First-principles data

Crystal; Symmetry; Method; Result; lab value
calcium chloride; R-3m; hybrid DFT (HSE06); calculated Eg 6.74 eV; CaCl2 (Pnnm): band gap = 10.5 eV (single crystal, XPS and quantum yield)
TaOsSi (tantalum osmium silicide); Pnma; DFT (r2SCAN); calculated Eg 0.00 eV; -
chromium(VI) oxide; Ama2; DFT-PBE; ΔEf -1.65 eV atom⁻¹; CrO3 (orthorhombic, Ama2): formation enthalpy = -589.5 kJ/mol (298 K)
RbS (rubidium sulfide); P3121; r²SCAN+rVV10; net magnetic moment μ 0.00 μB per atom; -
tellurium dioxide; Pna21; DFT (r2SCAN); average volume per atom 16.7 A^3/atom; TeO2 (P41212): volume = 14.70 Å³/atom (diffraction)
La2PdTe3 (lanthanum palladium telluride); P3m1; DFT-PBE; net magnetic moment μ 0.00 μB per atom; -
Ni3ScO3N; Pm-3m; DFT (r2SCAN); net magnetic moment μ 0.00 μB per atom; -
PON; I212121; DFT-PBE; "calculated density 2.60 g/cm^3; energy above the convex hull of competing phases -46 meV per atom; E_coh 5.06 eV atom⁻¹"; -
K2Ni(CN)2; I4/mmm; DFT (r2SCAN); net magnetic moment μ 0.00 μB per atom; -
(AsCl3)(AsF3); P-1; r²SCAN+rVV10; ΔEf -1.58 eV atom⁻¹; -
intermetallic RhSn4; P3121; DFT (r2SCAN); net magnetic moment μ 0.00 μB per atom; -
CsReC2 (cesium rhenium carbide); Fd-3m; DFT-PBE; "calculated density 6.62 g/cm^3; energy above the convex hull of competing phases 473 meV per atom; E_coh 5.63 eV atom⁻¹; D(EF) 0.20 per eV per atom"; -
Co8P (cobalt phosphide); I4/mmm; DFT (r2SCAN); "calculated density 8.65 g/cm^3; energy above the convex hull of competing phases 153 meV per atom; E_coh 4.58 eV atom⁻¹; D(EF) 0.95 per eV per atom"; -
Cu3Au-type MnPt3; -; DFT (r2SCAN); ΔEf -0.52 eV atom⁻¹; -
Tl2ZnSnSe4 (thallium zinc tin selenide); I-42m; HSE06 with spin-orbit coupling; calculated Eg 0.71 eV; -
sodium yttrium bromide; P-31c; DFT-PBE; net magnetic moment μ 0.00 μB per atom; -